TM predicts that L10 TiRh (-1.5% uniaxial strain along [001]) has a cell volume per atom of 14.6 Å^3/atom. When unstrained TiRh (P4/mmm) is measured, the volume is 14.95 Å³/atom (diffraction).